First-principles data

Within r2SCAN, the (112̄3) facet of C10 Mg1 Si10 in R3m (remark: may be polar) is found to have a surface energy σ of 3.09 J/m2.

Within r2SCAN+rVV10, the (101̄1) facet of Al2 F24 Ge4 Hg9 in P3̄ is found to have a vacuum work function of 5.48 eV.

Within r2SCAN, Ti2NbGaH in P4/mmm (spin-orbit: if heavy) is found to have an ω_log (r2SCAN, with any SOC correction) of 12.2 meV, a r2SCAN London penetration depth λL in the clean limit, including any SOC correction of 80 nm, a ξ0 (clean limit, r2SCAN + any SOC correction) of 12 nm, a relative spread of the superconducting gap over the Fermi surface (r2SCAN, with any SOC correction) of 78 % and a product λ⟨ω²⟩ of EPC constant and mean square phonon frequency in r2SCAN, with any SOC correction of 431 meV².

Cu3 Na1 O2 in Ibam was studied in HSE06, where its calculated band gap Eg equals 2.31 eV.

calcite lutetium borate in R3̄c was studied in r2SCAN, quasi-harmonic to first order, where its αV/3 at room temperature (r2SCAN) equals 3.5 ppm/°C, its linear thermal expansivity α averaged from 300 K to 1000 K using the r2SCAN meta-GGA equals 4.6 ppm/°C, its thermodynamic Gruneisen parameter γth at room temperature from the r2SCAN meta-GGA equals 0.67, its (∂P/∂T)_V at room temperature (r2SCAN) equals 1.59 MPa/K, its r2SCAN lattice thermal expansion coefficient (1/a)(da/dT) at room temperature equals -0.7 ppm/°C and its linear thermal expansion coefficient along the b axis at room temperature (r2SCAN) equals -0.7 ppm/°C. As measured, it has a linear thermal expansion coefficient of 1.5 10⁻⁶/K (calcite, along a) and a linear thermal expansion coefficient of -0.33 10⁻⁶/K (in the basal plane, 293 K, high-temperature powder XRD).

Ag1 Br1 F3 H1 Sr3 in Imm2 was studied in HSEsol, where its heat of formation equals -2.50 eV/atom.

The (001) surface of WO3 in P4/nmm was studied in r2SCAN+rVV10, where its ionisation energy equals 7.95 eV.

Ca3 S2 Se2 Sn1 in P4/mmm was studied in r2SCAN+rVV10, where its volume equals 24.7 Å3/atom.

silicon telluride in P3̄1m was studied in r2SCAN, intrinsic part, bands filled at 300 K, where its SHC for spin along the spin-current direction (r2SCAN) equals 30 ħ/e S/cm and its spin Hall conductivity σSH from the r2SCAN meta-GGA equals -4 ħ/e S/cm.

Ni2 O6 Pd1 Pt1 in R3 was studied in r2SCAN+U, where its heat of formation equals -0.89 eV/atom.

Cu3 Po4 Ta1 in Fmm2 was studied in strained cells' stresses (r2SCAN), where its longitudinal modulus M passed to AMSET equals 57 GPa.

Within r2SCAN, Mo2 Ta1 W1 in Fm3̄m is found to have a magnetic moment per atom of 0.00 μ_B/atom.